Q: What does r2SCAN+rVV10 give for Bi₂SeS₂ (space group R3̄m)?
A: The volume is 27.1 Å³ per atom.

Task: estimate the r2SCAN meta-GGA result for TaTi₂ScZn₂O₁₀ (space group Pmmn).
Answer: volume 12.1 Å³ per atom

Q: What does r2SCAN+rVV10 give for Cr₃Bi₂O₁₂ (space group C2/c)?
A: The volume is 13.1 Å³ per atom.

Q: What does HSE06+D3 give for Sn₆Ga₂Hg₃I₁₄Br₂Cl₈ (space group P1̄)?
A: The volume is 35.6 Å³ per atom.

Q: What does r2SCAN+rVV10 give for Rh₂ScYTe₂ (space group I4̄2d)?
A: The volume is 21.5 Å³ per atom.

Q: What does HSE06 hybrid DFT give for HgAg₂GeSeS₃ (space group Cm)?
A: The volume is 24.1 Å³ per atom.

Q: What does r2SCAN meta-GGA give for YCoSi (space group P4/nmm)?
A: The volume is 17.3 Å³ per atom.

Task: estimate the r2SCANh result for Sr₅NaGeSe₅ (space group Pm).
Answer: volume 30.2 Å³ per atom

Measurements on PbO (P4/nmm) find a volume of 19.83 Å³/atom (295 K, diffraction).
Task: estimate the r2SCAN+rVV10 result for PbO (space group P4₂/mcm).
Answer: volume 18.9 Å³ per atom

Q: What does r2SCAN meta-GGA give for InW₇Ta₆Sb₂ (space group P4/mmm)?
A: The volume is 18.6 Å³ per atom.

Task: estimate the HSE06 hybrid DFT result for La5Nd3O12 (space group P3m1).
Answer: volume 16.0 Å³ per atom

Measurements on TaLuO4 (P2/c) find a volume of 11.92 Å³/atom (diffraction).
Task: estimate the r2SCAN meta-GGA result for M'-TaLuO₄ (space group P2/c).
Answer: volume 11.9 Å³ per atom

Q: What does r2SCAN meta-GGA give for BaTa₂O₁₁P₂ (space group R32)?
A: The volume is 13.8 Å³ per atom.

Task: estimate the r2SCAN+rVV10 result for Cu₇Fr (space group C2/m).
Answer: volume 23.2 Å³ per atom

Task: estimate the HSEsol result for K₂Ba₂O₆ (space group C2/m).
Answer: volume 16.8 Å³ per atom

Task: estimate the r2SCAN+rVV10 result for Mg₄CaTe₅ (space group R3̄m).
Answer: volume 27.1 Å³ per atom

Task: estimate the r2SCAN meta-GGA result for ZnHf₃O (space group Cmcm).
Answer: volume 16.2 Å³ per atom

Task: estimate the r2SCAN meta-GGA result for CdCu₈Mg₇P₈ (space group Pm).
Answer: volume 14.9 Å³ per atom

Q: What does r2SCAN meta-GGA give for Ba4V2O8Te (space group I-42d)?
A: The volume is 22.2 Å³ per atom.

In experiments on KAsO3 (P21/c), the volume is 17.39 Å³/atom (300 K, diffraction).
Task: estimate the r2SCAN meta-GGA result for KAsO₃ (space group P1̄).
Answer: volume 17.6 Å³ per atom

Task: estimate the r2SCAN meta-GGA result for Y7V8O24 (space group P1).
Answer: volume 11.2 Å³ per atom

Task: estimate the r2SCAN meta-GGA result for Cd₇Mg₈AgTe₁₆ (space group Pm).
Answer: volume 34.3 Å³ per atom

Q: What does r2SCAN+rVV10 give for FeIn15P16 (space group I-43m)?
A: The volume is 25.1 Å³ per atom.

Q: What does r2SCAN+rVV10 give for Th₂BaN₃F (space group Pnma)?
A: The volume is 17.9 Å³ per atom.